When NiCu3Co6Ru6 (Fmm2) is calculated with PET-OMat-S (machine-learned potential), the energy of formation is 0.20 eV/atom. When the (110) surface plane of NiY5Se4 (I4/m) (slab thickness = 12.6 Å) is calculated with DFT (LDA) (remark: doubtful: it includes the strain energy of another functional's geometry), the surface energy is 0.91 J/m2. When Ti3In (Pm-3n) is calculated with DFT-r2SCAN, the density of states within about 0.4 eV of the Fermi level is 1.344 states/eV per atom. When Y2O2Cl5 (Cmmm) is calculated with DFT-PBEsol, the density of states within about 0.4 eV of the Fermi level is 1.350 states/eV per atom and the highest zone-centre vibration of the computed cell is 504.8 cm⁻¹. We ran DFT-r2SCAN on Ga6Fe6Hf (Immm) and found that its lattice constant a is 4.983 Å, its lattice constant b is 8.438 Å and its lattice constant c is 8.555 Å. When substitutional Mg on the Na site in elpasolite InNaRb2F6 (substitution level 1/4) is calculated with DFT-PBEsol (remark: doubtful), the net spin moment of the cell is 0.379 μB and the largest spin moment on one atom is 0.020 μB. We ran DFT (LDA) on GaIrSr2O6 (C2/m) and found that its density of states within about 0.4 eV of the Fermi level is 0.565 states/eV per atom, its spin polarisation near the Fermi level is -4.33 % and its largest spin moment on one atom is 0.205 μB. When L21 AlFeCo2 is calculated with TM, the density of states within about 0.4 eV of the Fermi level is 0.296 states/eV per atom, the spin polarisation near the Fermi level is 42.55 % and the largest spin moment on one atom is 2.748 μB. Experiment gives CoFe0.5Al0.5 (Pm-3m) an ordered moment of 2.68 μB (film, 10 nm, for Fe, 300 K, XMCD sum rules). When a neutral Pd vacancy in InPdSr (P-6m2) (36-atom cell, chemical potentials of the pure elements) is calculated with MACE-MPA-0 (machine-learned potential), the defect formation energy is 1.43 eV. We ran DFT-PBEsol on the (101) surface plane of Ti6CSb2 (Fm-3m) (slab thickness = 14.3 Å) and found that its work function is 4.04 eV. We ran r2SCAN+SOC on the (110) surface plane of Nb2Ta2Ti (C2/m) (slab thickness = 8.7 Å) and found that its density of states within about 0.2 eV of the Fermi level is 1.363 states/eV per atom. We ran MS-PBEl on the (010) surface of Ga3NAsSb (Imm2) (7.8 Å film) (remark: doubtful: it includes the strain energy of another functional's geometry) and found that its surface energy is 0.26 J/m2. When Zn3Cd2Se2Te3 (Cm) is calculated with DFT-PBEsol, the lowest optical phonon at the zone centre (negative if imaginary) is 39.67 cm⁻¹. We ran N12 on substitutional As on the Se site (next to 2 Pb and 3 Sn) in SnPbSSe (Cm) (substitution level 1/6) (remark: doubtful: it includes the strain energy of another functional's geometry) and found that its substitution energy is 1.51 eV. We ran DFT-r2SCAN on Re substituting for Cu in Cu2O (Pn-3m) (1 in 16) and found that its substitution energy is 3.43 eV. When a neutral In vacancy (site 3 of 3) in In5S7 (C2/m) (36-atom simulation cell, S-rich chemical potentials) is calculated with DFT-HSE06 (remark: doubtful: it includes the strain energy of another functional's geometry), the defect formation energy is -1.29 eV. When the (010) surface plane of β-B2O3 (slab thickness = 6.9 Å) is calculated with DFT-PBEsol, the ionization energy is 7.89 eV. We ran DFT-r2SCAN on substitutional I on the Cl site in TaCs2ClBr5 (I4mm) (substitution level 1/4) and found that its substitution energy is 1.06 eV. When a neutral Ga vacancy (site 5 of 8) in Ga4P3As (R3m) (48 atoms per supercell) is calculated with DFT (LDA) (remark: doubtful), the net spin moment of the cell is 0.003 μB and the largest spin moment on one atom is 0.000 μB. When GaPd5Y (P4/mmm) is calculated with DFT-PBEsol, the density of states within about 0.4 eV of the Fermi level is 0.462 states/eV per atom. We ran DFT-PBEsol on a (110) film of Fe4IrAl5 (about 8 Å thick, with Ga for the outermost Al) and found that its net moment is 0.56 μB/atom. We ran DFT-PBEsol on Al4Ni2RhIr (P4/mmm) and found that its lowest optical phonon at the zone centre (negative if imaginary) is 85.81 cm⁻¹. We ran DFT-r2SCAN on Pb2AcNaS4 (I4/mmm) and found that its mean electron mass is 0.19 m_e. When a neutral Co vacancy in Co2Sc (Fd-3m) (24 atoms per supercell) is calculated with BEEF-vdW, the density of states within about 0.4 eV of the Fermi level is 1.103 states/eV per atom, the spin polarisation near the Fermi level is -46.67 %, the net spin moment of the cell is 13.34 μB and the largest spin moment on one atom is 1.204 μB.